Calculated properties

Within vdW-DF3-opt2, AgMgZnGaS<sub>4</sub> (I-4) is found to have a hole conductivity effective mass (directional harmonic mean) of 0.565 m_e and a ΔH<sub>mix</sub> relative to AgZn<sub>2</sub>GaS<sub>4</sub> (I-42m) and AgMg<sub>2</sub>GaS<sub>4</sub> (I-42m) of 0.618 meV per atom. Within hybrid DFT (HSE06), BaMg<sub>4</sub>La (F-43m) is found to have a mean density of states in a window of roughly ±0.2 eV centred on E<sub>F</sub> of 0.724 states/eV per atom, a Hill-averaged shear modulus G<sub>H</sub> of 16.53 GPa, a VRH-averaged elastic modulus E of 41.63 GPa, an elastic stiffness c11 of 48.14 GPa, an elastic stiffness c12 of 19.12 GPa and an elastic stiffness c44 of 18.04 GPa. In experiments on MoO3 (Pnma), the refractive index is 2.3. MoO<sub>3</sub> (P6<sub>3</sub>) was studied in HSE06+BSE, where its lowest direct exciton binding energy equals 0.676 eV, its E<sub>opt</sub> (first bright exciton) equals 3.362 eV and its refractive index n at 589 nm with electron-hole interaction equals 2.611. Experiment gives CuGaSe2 (I-42d) a volume of 21.76 Å³/atom (293 K, diffraction). Within DFT (PBEsol), chalcopyrite CuGaSe<sub>2</sub> is found to have a mean atomic volume of 21.5 Å³ per atom. GaAlInB<sub>2</sub>N<sub>5</sub> (Cm) (-1.6% biaxial strain in the (001) plane) was studied in r2SCAN+D3(BJ), where its orientationally averaged electronic relative permittivity ε<sub>r</sub>,∞ equals 5.465 and its n<sub>∞</sub> (orientational average) equals 2.338. Within DFT (PBEsol), Mo<sub>2</sub>Ru<sub>3</sub>Ag<sub>2</sub>Rh (Amm2) is found to have a B<sub>0</sub> of 248 GPa. CdBe<sub>6</sub>S<sub>7</sub> (R3m) was studied in PET-MAD-S 1.6+D3(BJ) (machine-learned potential), where its Hill-averaged shear modulus G<sub>H</sub> equals 53.25 GPa, its VRH-averaged elastic modulus E equals 133.2 GPa, its elastic stiffness c11 equals 165.8 GPa, its elastic stiffness c12 equals 48.09 GPa, its elastic stiffness c13 equals 41.85 GPa and its elastic stiffness c33 equals 209.5 GPa. GaAlB2Sb4 (Pmm2) was studied in PET-OMat-S (machine-learned potential), where its lowest zone-center optical phonon frequency (negative if imaginary) equals 62.86 1/cm.